Calculated properties

## Mg3Cd3S2Te4 (P1)
DD-r²SCANH results
calculated largest gap near EF: 2.452 eV
calculated energy gap between occupied and unoccupied states: 2.452 eV

## BaAu2SnS4 (barium gold tin sulfide) (C2221), Pb at the Sn position, 1-in-4 replacement
r²SCANh results
calculated largest gap near EF: 1.230 eV
calculated energy gap between occupied and unoccupied states: 1.230 eV

## Na2PbGeSe4 (Cm), neutral Na vacancy, 32-atom cell
HSE06 hybrid DFT results
remark: doubtful: a missing or small moment may come from starting with too little spin, or none
calculated largest gap near EF: 2.270 eV
calculated energy gap between occupied and unoccupied states: 0.000 eV

## Pb6STe5 (P-3m1)
HSE06 hybrid DFT results
calculated largest gap near EF: 1.054 eV
calculated energy gap between occupied and unoccupied states: 1.054 eV

## LuSBr (Pmmn)
HISS results
calculated largest gap near EF: 4.283 eV
calculated energy gap between occupied and unoccupied states: 4.283 eV

## LiCoC4O4 (P-43m), B substituting for C, 25% B
HSE06 hybrid DFT results
calculated largest gap near EF: 1.820 eV
calculated energy gap between occupied and unoccupied states: 1.663 eV
total spin magnetic moment of the cell: 1 μ_B
largest single-site spin moment (m_max): 0.613 μ_B

## Te2SeO7, ultrathin sheet
HISS results
calculated largest gap near EF: 5.306 eV
calculated energy gap between occupied and unoccupied states: 5.306 eV

## ZrSe2Br2 (C2/m), neutral native Se interstitial, 30 atoms per supercell
r²SCAN+D3(BJ) results
calculated largest gap near EF: 0.992 eV
calculated energy gap between occupied and unoccupied states: 0.992 eV

## Sr3SiO5 (P4/ncc), H at the O position (5-fold site), 1-in-20 replacement
DD-PBE0 results
calculated largest gap near EF: 4.488 eV
calculated energy gap between occupied and unoccupied states: 1.681 eV
total spin magnetic moment of the cell: 1 μ_B
largest single-site spin moment (m_max): 0.072 μ_B

## cubic Sc2O3 (Ia-3), Sn at the Sc position (site 2 of 2), 1-in-16 replacement
GW (G0W0@r²SCAN) results
calculated largest gap near EF: 3.466 eV
calculated energy gap between occupied and unoccupied states: 1.484 eV
experiment: undoped Sc2O3 (Ia-3): band gap 5.7 eV

## SnGe2STe2 (Pm), N at the S position (next to 4 Ge and 2 Sn), 1-in-4 replacement
optB86b-vdW results
calculated largest gap near EF: 0.581 eV
calculated energy gap between occupied and unoccupied states: 0.000 eV

## wurtzite-stannite MgCu2SiSe4, B at the Cu position, 1-in-8 replacement
HSE06 hybrid DFT results
calculated largest gap near EF: 1.964 eV
calculated energy gap between occupied and unoccupied states: 1.964 eV

## GdVO4 (gadolinium vanadium oxide) (I41/amd)
B1WC results
calculated largest gap near EF: 4.313 eV
calculated energy gap between occupied and unoccupied states: 4.313 eV
largest single-site spin moment (m_max): 6.830 μ_B

## Cd7HgS6Se2 (P3m1), P at the Se position (next to 4 Cd), 1-in-6 replacement
RS-DDH results
remark: doubtful: the run may have ended in a false, metastable or unconverged electronic or spin state
calculated largest gap near EF: 0.953 eV
calculated energy gap between occupied and unoccupied states: 0.000 eV
total spin magnetic moment of the cell: 0.000 μ_B
largest single-site spin moment (m_max): 0.037 μ_B

## Y3InO6 (yttrium indium oxide) (R-3)
HISS results
calculated largest gap near EF: 6.163 eV
calculated energy gap between occupied and unoccupied states: 6.163 eV
experiment: Y1.5In0.5O3 (alloy, Ia-3): band gap 4.7 eV (film, UV-vis transmission)

## In4GaAlAs6 (indium gallium aluminum arsenide) (C222), Cd at the In position (site 1 of 2), 1-in-8 replacement
HSE06 hybrid DFT results
calculated largest gap near EF: 0.679 eV
calculated energy gap between occupied and unoccupied states: 0.000 eV